Comparing methods with experiment: volume

### Gd3CCl3 (I4132)
| source | value | notes |
|---|---|---|
| r2SCAN | 22.44 Å³/atom | calculated |
| expt. | 22.09 Å³/atom | diffraction |

### LaAg2Si2 (I4/mmm)
| source | value | notes |
|---|---|---|
| PBEsol | 19.09 Å³/atom | calculated |
| PBE | 19.94 Å³/atom | calculated |
| PBEsol+U | 19.08 Å³/atom | calculated |
| r2SCAN | 19.78 Å³/atom | calculated |
| r²SCAN+SOC | 19.76 Å³/atom | calculated |
| HSE06 | 19.76 Å³/atom | calculated |
| LDA | 18.61 Å³/atom | calculated |
| SOGGA11 | 20.61 Å³/atom | calculated |
| expt. | 19.63 Å³/atom | diffraction |

### C3H5N9O3 (P21)
| source | value | notes |
|---|---|---|
| r²SCAN+rVV10 | 9.53 Å³/atom | calculated |
| expt. | 9.95 Å³/atom | 100 K, diffraction |

### (S8)3(AsI3) (R3m)
| source | value | notes |
|---|---|---|
| r²SCAN+rVV10 | 27.13 Å³/atom | calculated |
| r²SCAN+D4 | 27.8 Å³/atom | calculated |
| r2SCAN | 29.92 Å³/atom | calculated |
| expt. | 27.84 Å³/atom | diffraction |

### Nb9O21(PO4) (I-4)
| source | value | notes |
|---|---|---|
| r2SCAN | 13.41 Å³/atom | calculated |
| expt. | 13.31 Å³/atom | diffraction |

### CrP (Pnma)
| source | value | notes |
|---|---|---|
| r2SCAN | 13.92 Å³/atom | calculated |
| r²SCAN+rVV10 | 13.72 Å³/atom | calculated |
| expt. | 12.47 Å³/atom | diffraction |

### 3R-CuRhO2
| source | value | notes |
|---|---|---|
| PBE | 12.07 Å³/atom | calculated |
| MACE-MPA-0+D3(BJ) (machine-learned potential) | 11.89 Å³/atom | calculated |
| PBEsol | 11.54 Å³/atom | calculated |
| PW91 | 12.07 Å³/atom | calculated |
| vdW-DF-cx | 11.63 Å³/atom | calculated |
| r2SCAN | 11.7 Å³/atom | calculated |
| PET-OMat-S (machine-learned potential) | 11.99 Å³/atom | calculated |
| HSE06 | 11.65 Å³/atom | calculated |
| expt. | 11.71 Å³/atom | diffraction |

### Na3Sc2(BO3)3 (R-3c)
| source | value | notes |
|---|---|---|
| r2SCAN | 12.51 Å³/atom | calculated |
| expt. | 12.53 Å³/atom | 293 K, diffraction |

### matlockite-type SrClF
| source | value | notes |
|---|---|---|
| LAK | 20.01 Å³/atom | calculated |
| PBE | 20.41 Å³/atom | calculated |
| SevenNet-l3i5 (machine-learned potential) | 20.45 Å³/atom | calculated |
| PBEsol | 19.28 Å³/atom | calculated |
| SevenNet-l3i5+D3(BJ) (machine-learned potential) | 19.78 Å³/atom | calculated |
| r2SCAN | 19.78 Å³/atom | calculated |
| PBE0 | 19.96 Å³/atom | calculated |
| LDA | 18.35 Å³/atom | calculated |
| expt. | 19.74 Å³/atom | diffraction |

### ScNiSn (Pnma)
| source | value | notes |
|---|---|---|
| PBEsol | 17.56 Å³/atom | calculated |
| r²SCAN+rVV10 | 17.79 Å³/atom | calculated |
| PBE | 18.24 Å³/atom | calculated |
| r2SCAN | 17.99 Å³/atom | calculated |
| MACE-MPA-0 (machine-learned potential) | 18.36 Å³/atom | calculated |
| expt. | 18.03 Å³/atom | diffraction |

### Ni2Si(P2O7)2 (C2/c)
| source | value | notes |
|---|---|---|
| r²SCAN+U | 11.75 Å³/atom | calculated |
| expt. | 11.64 Å³/atom | 295 K, diffraction |

### beta-USi2 (P6/mmm)
| source | value | notes |
|---|---|---|
| PET-OMat-S (machine-learned potential) | 17.86 Å³/atom | calculated |
| PBEsol | 17.34 Å³/atom | calculated |
| MS-B86bl | 17.38 Å³/atom | calculated |
| SevenNet-0 (machine-learned potential) | 17.84 Å³/atom | calculated |
| PBE | 18.02 Å³/atom | calculated |
| r2SCAN | 18.45 Å³/atom | calculated |
| LDA | 16.99 Å³/atom | calculated |
| expt. | 20.08 Å³/atom | diffraction |